Pb4 Se4 Sn1 Te1 [Cm, No. 8], (010)-oriented surface, 4.3 Å film
functional: HSE12s
calculated smallest direct gap: 1.787 eV
measured: bulk Pb4 Se4 Sn1 Te1 (alloy, Fm-3m): band gap 0.14 eV (300 K, handbook value)

Al6 B1 Ga1 N8 [F-43m, No. 216], neutral interstitial Li atom, 32-atom cell
functional: LDA
remark: doubtful
calculated widest gap near the Fermi level: 2.000 eV

Zr4Ag [I4/m], (110) surface, 5.0 Å film
functional: LDA
remark: doubtful: it includes the strain energy of another functional's geometry
surface energy: 2.30 J/m²

Al5 As7 Ga2 [Cm, No. 8], neutral As interstitial, 42-atom cell, from the pure elements
functional: MACE-MPA-0 (machine-learned potential)
remark: doubtful
formation energy: 2.79 eV

Cd1 Se1 Te4 Zn4 [R3m, No. 160], (11-20)-oriented surface, 6.4 Å film
functional: PET-OMat-S+D3(BJ) (machine-learned potential)
surface energy: 0.42 J/m²

KNaSr2Br6 [R3]
functional: PBEsol
volume: 35.5 Å³ per atom

AgAuPdSn [P3m1], (11-20) surface, 6.2 Å film
functional: SevenNet-0 (machine-learned potential)
surface energy: 0.59 J/m²

molybdenite (MoS2) [P63/mmc, No. 194], Na dopant on a Mo site, 1 in 18
functional: HSE06+D3(BJ)
calculated gap between filled and empty levels: 0.000 eV
net spin moment of the cell: 1 μB
largest spin moment on one atom: 0.175 μB